rock-salt RbI in Fm-3m by DFT (r2SCAN) → lattice constant a 7.415 Å; vs experiment: a = 7.347 Å (NaCl type, powder, 300 K, X-ray diffraction)
monoclinic Mn$_{2}$Al$_{3}$Si$_{3}$O$_{11}$(OH)$_{3}$ in P2$_{1}$/m by r2SCAN+D3 (remark: D3 may have made this false) → lattice constant a 8.606 Å, lattice constant b 5.728 Å, lattice constant c 9.644 Å, cell angle β 109.08 degrees
monoclinic HfO$_{2}$ by BLYP → lattice constant a 5.214 Å, lattice constant b 5.237 Å, lattice constant c 5.420 Å, cell angle β 99.59 degrees; vs experiment: a = 5.117, b = 5.175, c = 5.291 Å (on the paper's own axes)
Heusler Ru$_{2}$MnSi by DFT (LDA) → lattice constant a 5.802 Å; vs experiment: a = 5.887 Å (L21, 298 K)
orthorhombic CsSc(SeO$_{3}$)$_{2}$ in Pnma by vdW-DF-cx → lattice constant a 17.545 Å, lattice constant b 5.642 Å, lattice constant c 6.870 Å; vs experiment: a = 17.48, b = 5.604, c = 6.992 Å (298 K, diffraction, on the paper's own axes)
YbAs in Fm-3m by DFT (PBEsol) → lattice constant a 5.697 Å; vs experiment: a = 5.698 Å (NaCl type)
defect chalcopyrite HgGa2S4 in I-4 by r2SCAN+rVV10 → lattice constant a 5.544 Å, lattice constant c 10.194 Å; vs experiment: a = 5.507, c = 10.23 Å (tetragonal)
orpiment (As$_{2}$S$_{3}$) by AM05 (remark: it relaxed far from the starting structure) → lattice constant a 4.406 Å, lattice constant b 15.924 Å, lattice constant c 12.118 Å, cell angle β 111.32 degrees; vs experiment: a = 4.263, b = 9.606, c = 12.184 Å (monoclinic alpha (orpiment), 300 K, P21/c setting, synchrotron powder XRD, on the paper's own axes)